First-principles data

| Crystal | Symmetry | System | Theory | Remark | Result | measured |
|---|---|---|---|---|---|---|
| Ca3Cu2Hg2P4 | P-3m1 | - | PBEsol | - | volume per atom 19.7 Å³ per atom | - |
| LaRhPdSbAs | P4/nmm | -4.5% biaxial strain in the (001) plane | PBEsol | doubtful | electronic density of states near the Fermi level (within about 0.2 eV) 0.450 states/eV per atom | - |
| AuIrTi4 | P4/mmm, tetragonal | - | r²SCAN | - | density 9.924 g/cm3; mean NN distance 2.748 Å; a 3.039 Å; unit cell dimension c 10.52 Å; ⟨dNN⟩ (Ir site, 8-fold coordination) 2.686 Å | - |
| C20H14N2S6 | P21/c | at 3 GPa | PET-MAD-S 1.6+D3(BJ) (machine-learned potential) | without LO-TO splitting | top zone-centre optical mode 3207 cm-1 | - |
| AlGa4Ir | I4/mcm, tetragonal | -2.4% biaxial strain in the (001) plane | r²SCAN | - | a 6.282 Å; unit cell dimension c 9.787 Å; density 8.566 g/cm3; mean NN distance 2.568 Å; smallest first-neighbour distance of iridium 2.447 Å; longest center-to-vertex distance in the Ir coordination polyhedron 2.628 Å | - |
| Fe9Se10 | P-1, triclinic | - | MVS | - | electronic density of states near the Fermi level (within about 0.4 eV) 0.718 states/eV per atom; spin polarization around the Fermi energy -18.67 %; maximum local spin moment 3.460 μ_B | - |
| Sr2Ba2SiGeS8 | Pm, monoclinic | - | HSE06 | - | formation enthalpy -1.68 eV per atom | - |
| Ga2Co2Sr | Fddd, orthorhombic | - | PET-OMat-S (machine-learned potential) | - | wavenumber of the lowest-lying optical phonon at the Brillouin zone centre (negative if imaginary) 58.89 cm-1 | - |
| IrTlS2 | P63/mmc, hexagonal | - | HSE06 | without LO-TO splitting | top zone-centre optical mode 339 cm-1 | - |
| ZrPd6Ga | Amm2 | +1.5% biaxial strain in the (001) plane | r²SCAN | - | electronic density of states near the Fermi level (within about 0.4 eV) 0.408 states/eV per atom; strain energy Es 5.955 meV atom⁻¹; mean in-plane stress (negative in compression) 4.093 GPa | - |
| Ga5N3P2 | R3m, rhombohedral | - | SevenNet-l3i5 (machine-learned potential) | - | elastic constant C44 43.88 GPa; VRH Poisson's ratio 0.311; Vickers hardness (empirical model) 6.543 GPa; vL (polycrystal) 5.632 km/s; vt (polycrystal) 2.948 km/s; θD from the mean sound velocity 397.4 K | - |
| Zn3Hg2PbSe6 | Pmm2, orthorhombic | - | HSE06 | - | calculated Eg (direct) 1.360 eV; median ħω of optical transitions 5.170 eV | - |
| Pb2GeO4 | I4/mmm | - | LDA | - | volume per atom 13.0 Å³ per atom | - |
| ZrVS2Se2 | P-6m2 | - | LDA | - | electronic density of states near the Fermi level (within about 0.2 eV) 0.522 states/eV per atom; spin polarization around the Fermi energy -48.93 %; maximum local spin moment 0.580 μ_B | - |
| GaLiK2F6 | Fm-3m, cubic | - | r²SCAN | - | volume per atom 12.4 Å³ per atom | - |
| Mn2YGeSi | I4mm, tetragonal | - | r²SCAN | doubtful | formation enthalpy -0.59 eV per atom | - |
| Fe5Ta4Ti | P4/mmm, tetragonal | +1.2% biaxial strain in the (001) plane | mBEEF | doubtful | net spin moment 0.43 Bohr magnetons per atom | - |
| C18H10O4 | P-1, triclinic | - | HISS | - | calculated band gap 2.24 eV | - |
| NiIrMo2Si2 | F-43m, cubic | - | PET-OMat-S (machine-learned potential) | without LO-TO splitting | top zone-centre optical mode 336 cm-1 | - |
| SbGa3Se4Te2 | Cm, monoclinic | - | GW (G0W0 from PBEsol) | - | calculated band gap 1.35 eV | - |
| PdS2 | Pnnm | - | PBEsol | - | volume per atom 17.2 Å³ per atom | PdS2 (Pbca): volume 18.99 Å³/atom (diffraction) |
| NiPdTi2Si4 | Pm, monoclinic | -3.6% uniaxial strain along [010] | r²SCAN | - | volume per atom 13.7 Å³ per atom | - |
| NiCoFe | Amm2, orthorhombic | - | PBEsol | - | net spin moment 1.58 Bohr magnetons per atom | Fe0.333Co0.333Ni0.333 (alloy, Fm-3m): saturation moment per atom 1.702 μB (5 K, SQUID magnetometry) |
| Zn4AuLi3Pd4Ba4 | R3m, rhombohedral | - | r²SCAN | - | formation enthalpy -0.47 eV per atom | - |
| Hf2CrMn | Fm-3m | -2% uniaxial strain along [111] | r²SCAN | - | electronic density of states near the Fermi level (within about 0.2 eV) 0.592 states/eV per atom; ⟨vF⟩ 3.512 10⁵ m/s; spin polarization around the Fermi energy -72.68 %; maximum local spin moment 2.835 μ_B; strain energy Es 3.550 meV atom⁻¹; uniaxial stress (tension positive) -3.429 GPa | - |
| CuCsF6 | R-3, rhombohedral | +1.5% biaxial strain in the (10-10) plane | HSE06 | - | calculated band gap 2.91 eV | - |
| V3C | Pnma, orthorhombic | - | PBEsol | - | volume per atom 10.8 Å³ per atom | - |
| C18H8N4Te2 | C2/m, monoclinic | - | HISS | - | calculated band gap 0.00 eV | - |
| MnPdHf | I4mm, tetragonal | - | RPA@PBEsol | not the ground state; doubtful: it includes the strain energy of another functional's geometry | formation enthalpy -0.41 eV per atom | - |
| Co5NbTi4 | P4/mmm, tetragonal | -0.8% biaxial strain in the (100) plane | PBEsol | - | mean in-plane stress (negative in compression) -1.436 GPa | - |
| AlLu3O6 | Cmc21, orthorhombic | +1.2% biaxial strain in the (100) plane | HSE06 | - | longest center-to-vertex distance in the Lu coordination polyhedron 2.548 Å; strain along the (100) plane normal -0.646 % | - |
| Sn2PdCuS6 | Cm, monoclinic | - | HSE06 | - | maximum local spin moment 0.430 μ_B | - |